Computed values

Crystal	Symmetry	Theory	Volume [Å³/atom]	experiment
NaGeNO	Pmmn, #59	DFT (r2SCAN)	10	-
FeSb<sub>2</sub> (iron diantimonide)	Pnnm, #58	DFT (PBEsol)	19	volume = 20.32 Å³/atom (diffraction)
ordered Cu<sub>2</sub>Sn<sub>0.5</sub>Ge<sub>0.5</sub>S<sub>3</sub>	Cm, #8	optPBE-vdW	20	-
TiCuAl2	P4mm	DFT (PBEsol)	15	-